According to DFT-LDA, the point defect Va_At⁰ (site 1 of 4) in monoclinic CdAt3 (space group C2) (32 atoms/cell) has a theoretical widest gap near the Fermi level of 0.752 eV and a theoretical gap between filled and empty levels of 0.172 eV.
According to LAK, a neutral O vacancy (4-fold site) in Bi2InFeO6 (space group R3) (30-atom cell) has a theoretical widest gap near the Fermi level of 0.891 eV and a theoretical gap between filled and empty levels of 0.891 eV.
According to optPBE-vdW, MgZnSnO4 (space group Cm) (remark: doubtful) has a theoretical widest gap near the Fermi level of 0.815 eV.
When Al2O3 (phase not stated) is measured, the band gap is 8.7 eV. At the evGW0@r2SCAN level, Al2O3 (space group Pm) shows a theoretical widest gap near the Fermi level of 7.576 eV and a theoretical gap between filled and empty levels of 7.576 eV.
According to DSH, the point defect Va_In⁰ (site 1 of 2) in rhombohedral GaIn2N3 (space group R3) (24 atoms/cell) has a theoretical widest gap near the Fermi level of 0.358 eV, a theoretical gap between filled and empty levels of 0.141 eV, a net spin moment of the cell of 3 μB and a largest spin moment on one atom of 0.681 μB.
At the HSE level, the point defect Te_i⁰ in trigonal RbCsTeSe (space group P3m1) (36 atoms/cell) shows a theoretical widest gap near the Fermi level of 1.377 eV and a theoretical gap between filled and empty levels of 1.377 eV.
According to sX-LDA, the point defect Os_Ir (site 2 of 2) in rhombohedral IrMg3O6 (space group R-3) (1 of 4 replaced) (remark: not the ground state; doubtful) has a theoretical widest gap near the Fermi level of 0.867 eV, a theoretical gap between filled and empty levels of 0.867 eV, a net spin moment of the cell of 5 μB and a largest spin moment on one atom of 1.939 μB.
Experiment gives Ga2S3 (Cc) a band gap of 3.05 eV (monoclinic, single crystal, 300 K, thermoreflectance). At the GW (G0W0@r2SCAN) level, monoclinic Ga2S3 (space group Cc) shows a theoretical widest gap near the Fermi level of 3.360 eV and a theoretical gap between filled and empty levels of 3.360 eV.